| Crystal | Space group | Case | measured | Method | Atomic volume [A^3/atom] |
|---|---|---|---|---|---|
| Li3Y2As2P | P-3m1 | - | - | r²SCAN+rVV10 | 18.9 |
| ordered LiMg0.4Cd0.6P | I-4m2 | - | - | r2SCAN meta-GGA | 18.4 |
| Na3Mo2Br9 | Cm | - | - | r²SCAN+rVV10 | 29.0 |
| ordered Sr0.5Ca0.5Ga2 | P-6m2 | - | - | r2SCAN meta-GGA | 22.8 |
| ZrNbO3N | P21 | - | - | r²SCANh | 11.2 |
| SbSeI | Pnma | - | volume = 31.15 Å³/atom (diffraction) | rev-vdW-DF2 | 31.9 |
| copper cobalt fluoride (CuCoF6) | C2/m | - | - | r²SCAN+U | 11.9 |
| calcium lutetium palladium germanide (CaLuPd6Ge) | R3m | - | - | r2SCAN meta-GGA | 17.7 |
| orthorhombic OsB2 | Pmmn | - | volume = 9.14 Å³/atom (diffraction) | DFT (PBE) | 9.2 |
| titanium cobalt nitride (Ti4Co2N) | Fd-3m | - | - | r2SCAN meta-GGA | 12.6 |
| CsBaAsP6 | P1 | - | - | r²SCAN+rVV10 | 30.8 |
| YOBr | P4/nmm | - | - | r²SCAN+D4 | 20.5 |
| Cs2PtAu2(CN)6 | C2/m | - | - | r2SCAN meta-GGA | 23.6 |
| palladium bismuth antimonide (Pd6Bi3Sb) | Pmm2 | - | - | r2SCAN meta-GGA | 19.9 |
| Li5(CN2)N | P3m1 | without spin polarization | - | r2SCAN meta-GGA | 9.5 |
| 1T-Lu2CCl2 | - | - | - | r2SCAN meta-GGA | 20.9 |